At the SevenNet-l3i5 (machine-learned potential) level, orthorhombic Y<sub>2</sub>GeO<sub>5</sub> (yttrium oxyorthogermanate) in Cmc2<sub>1</sub> (biaxial ε<sub>∥</sub> = +1%, (001) plane) shows a strain energy per atom of 1.815 meV/atom and a mean in-plane stress σ<sub>∥</sub> (positive = tensile) of 2.039 GPa.

According to HSE06, full-Heusler AlFeCo<sub>2</sub> (-3.6% [001] uniaxial strain, lateral dimensions fixed) (remark: without LO-TO splitting) has a highest phonon wavenumber at q = 0 (without LO–TO splitting) of 378 cm-1.

According to LDA, orthorhombic ordered Sn<sub>0.125</sub>Ge<sub>0.25</sub>Si<sub>0.625</sub> in Pmm2 (biaxial ε<sub>∥</sub> = -3.6%, (100) plane) (remark: without LO-TO splitting) has a highest phonon wavenumber at q = 0 (without LO–TO splitting) of 500 cm-1.

According to HISS, tetragonal Mo<sub>2</sub>WZrSi<sub>8</sub> in P4/mmm has a computed bandgap of 0.0 eV.

According to HSE06, Hg2As3P in Pc has a S-wave velocity of the polycrystalline material of 1.986 km/s and a θ<sub>D</sub> from elastic constants of 221.3 K.

According to PBEsol, rhombohedral Sn<sub>6</sub>Cu<sub>3</sub>NiCo<sub>2</sub> in R-3 has a volume of 17 A^3/atom.

According to r2SCAN-L, orthorhombic LuZnNO in Pmma has a reciprocal of the direction-averaged inverse hole effective mass of 0.732 m0.

At the HISS level, hexagonal Sr<sub>3</sub>BPO<sub>3</sub> in P6<sub>3</sub>/mmc shows a computed bandgap of 3.3 eV.

According to BLYP+D3(BJ), BN in F-43m (-1% biaxial strain in the (111) plane) has a volume of 6 A^3/atom. Experimentally, unstrained BN (F-43m) has a volume of 5.91 Å³/atom (diffraction).

At the PBEsol level, HfTi2Pt4As4 in I-42m shows a volume of 19 A^3/atom.

At the r²SCAN level, tetragonal RuIr<sub>4</sub> in I4/m shows a volume of 14 A^3/atom.

According to r²SCAN, tetragonal Ti<sub>2</sub>N<sub>2</sub>O in I4/mmm (remark: doubtful) has an electron effective mass of 0.32 m0.